We ran r2SCAN on antifluorite Li2S in Fm-3m and found that its volume is 15.4 Å³ per atom. Measurements on it find a volume of 15.62 Å³/atom (diffraction).
When cubic Hf$_{3}$ScN$_{4}$ in Pm$\bar{3}$m is calculated with PBEsol, the volume is 11.3 Å³ per atom.
When KNi2In9 in P6/mmm is calculated with PBEsol, the volume is 23.4 Å³ per atom. As measured, it has a volume of 23.64 Å³/atom (293 K, diffraction).
We ran rigid-ion Morse (force field) on monoclinic Al$_{4}$SiO$_{8}$ in C2/m and found that its volume is 9.2 Å³ per atom.
We ran PET-OMat-S (machine-learned potential) on trigonal GaAlNAs in P3m1 and found that its volume is 17.0 Å³ per atom.
We ran MACE-MPA-0 (machine-learned potential) on lacunar spinel GaTa$_{4}$Se$_{8}$ and found that its volume is 22.5 Å³ per atom. When GaTa4Se8 (F-43m) is measured, the volume is 21.37 Å³/atom (293 K, diffraction).
When trigonal Sn$_{5}$SiGe$_{6}$ in P31m is calculated with PET-MAD-S 1.6 (machine-learned potential), the volume is 27.5 Å³ per atom.
When monoclinic Mg$_{5}$CdSe$_{4}$S$_{2}$ in Cm is calculated with LDA, the volume is 24.9 Å³ per atom.
We ran PET-MAD-S 1.6 (machine-learned potential) on γ-TiCu in P4/nmm and found that its volume is 14.1 Å³ per atom. When TiCu (P4/nmm) is measured, the volume is 14.22 Å³/atom (diffraction).
We ran PBEsol on monoclinic InGa$_{5}$P$_{3}$Sb$_{2}$As in Pm and found that its volume is 24.0 Å³ per atom.
When monoclinic LaAlTa$_{2}$O$_{8}$ in Cm is calculated with vdW-DF-C09, the volume is 14.2 Å³ per atom.
We ran PBEsol on CsK3Pb2O6 in Pm and found that its volume is 19.6 Å³ per atom.
We ran PBEsol on monoclinic Ga$_{3}$P$_{2}$As in Cm and found that its volume is 20.9 Å³ per atom.
When monoclinic Zn$_{3}$GaBN$_{4}$ in Cc is calculated with PBE+D3(BJ), the volume is 12.3 Å³ per atom.
When monoclinic ordered Ge$_{0.5}$Sn$_{0.5}$O$_{2}$ in P2$_{1}$ is calculated with PBE, the volume is 17.2 Å³ per atom.
When triclinic ordered Cd$_{0.8}$Zn$_{0.2}$Te in P1 is calculated with PET-OMAD-S (machine-learned potential), the volume is 32.9 Å³ per atom.
We ran r2SCAN on bcc indium metal and found that its volume is 26.6 Å³ per atom. Experiment gives In (I4/mmm) a volume of 26.02 Å³/atom (diffraction).
We ran PBE on η-AuSn$_{4}$ in Ccce and found that its volume is 26.4 Å³ per atom. Measurements on AuSn4 (Aea2) find a volume of 24.84 Å³/atom (diffraction).
When Pt in Fm-3m is calculated with PBEsol, the volume is 15.0 Å³ per atom. Experimentally, it has a volume of 15.09 Å³/atom (diffraction).
When rhombohedral TiBiFeRuO$_{6}$ in R3 is calculated with SevenNet-l3i5 (machine-learned potential), the volume is 12.2 Å³ per atom.
When rhombohedral ordered HgS$_{0.6}$Te$_{0.4}$ in R3m is calculated with Stillinger-Weber (force field), the volume is 28.1 Å³ per atom.
We ran PBEsol on trigonal Ta$_{4}$CrW$_{3}$N$_{8}$ in P3m1 and found that its volume is 10.2 Å³ per atom.
We ran PBE on chalcopyrite ZnGeAs2 in I-42d and found that its volume is 23.7 Å³ per atom. As measured, it has a volume of 22.40 Å³/atom (diffraction).
We ran PET-OMat-S (machine-learned potential) on rhombohedral RbAgC$_{2}$N$_{2}$ in R$\bar{3}$ and found that its volume is 27.8 Å³ per atom.
When orthorhombic Sn$_{3}$PbGe$_{2}$Si$_{2}$ in Fmm2 is calculated with PET-OMAD-S (machine-learned potential), the volume is 28.2 Å³ per atom.
We ran PBE on monoclinic LiInW$_{2}$O$_{8}$ (lithium indium double tungstate) in P2 and found that its volume is 12.0 Å³ per atom. In the lab, LiInW2O8 (C2/c) shows a volume of 11.47 Å³/atom (293 K, diffraction).
We ran SevenNet-l3i5 (machine-learned potential) on orthorhombic HfSnO$_{4}$ in Pmma and found that its volume is 30.1 Å³ per atom.
We ran PBEsol on cubic Ba$_{2}$ZnTeO$_{6}$ in Fm$\bar{3}$m and found that its volume is 13.4 Å³ per atom.
We ran PBEsol on trigonal Sn$_{3}$Si$_{5}$GeC$_{9}$ in P31m and found that its volume is 12.3 Å³ per atom.
When GaBAl2As2Sb2 in Cm is calculated with PET-MAD-S 1.6+D3(BJ) (machine-learned potential), the volume is 22.8 Å³ per atom.
When Ge4HfSn2SiO16 in P1 is calculated with PBEsol, the volume is 16.5 Å³ per atom.
We ran PBEsol on tetragonal AgCoAl in I4mm and found that its volume is 13.4 Å³ per atom.